Calculated properties

ordered Hf0.5Ti0.5O2 (Pmn21), P = 20 GPa by PET-OMat-S (machine-learned potential) => volume 10.7 Å3/atom
Ta2W2GeSi7 (Imm2) by PET-OMat-S (machine-learned potential) => volume 14.4 Å3/atom
HfGeW2O10 (Pmm2), -3% isotropic strain within the (001) plane by DFT-PBEsol => volume 12.0 Å3/atom
GdGa2AlO6 (R3), +1.5% uniaxial strain along [0001] by DFT-PBEsol => volume 10.4 Å3/atom
ordered Ge1.5Si1.5N4 (R3), +2% isotropic strain within the (10-10) plane by DFT-PBEsol => volume 10.7 Å3/atom
Sn2TiMo2S10 (P-3m1) by rVV10 => volume 20.7 Å3/atom
Ti (P6/mmm) by MEAM (force field) => volume 17.7 Å3/atom [measured: Ti (P63/mmc): volume = 17.64 Å³/atom (diffraction)]
MgBi2 (P6/mmm) by DFT-PBE => volume 30.5 Å3/atom
GdNi5 (P6/mmm), [11-20] axis strained uniaxially by -1.5% by DFT-PBEsol => volume 13.0 Å3/atom [measured: unstrained GdNi5 (P6/mmm): volume = 13.76 Å³/atom (diffraction)]
ordered Hg0.5Zn0.5Se (R3m), +2% isotropic strain within the (0001) plane by PBEsol+D3(BJ) => volume 25.1 Å3/atom
KYZr2O6 (P4/mmm) by DFT-PBEsol => volume 13.6 Å3/atom
Ge3Si11 (Imm2), P = 1.5 GPa by DFT-PBEsol => volume 20.2 Å3/atom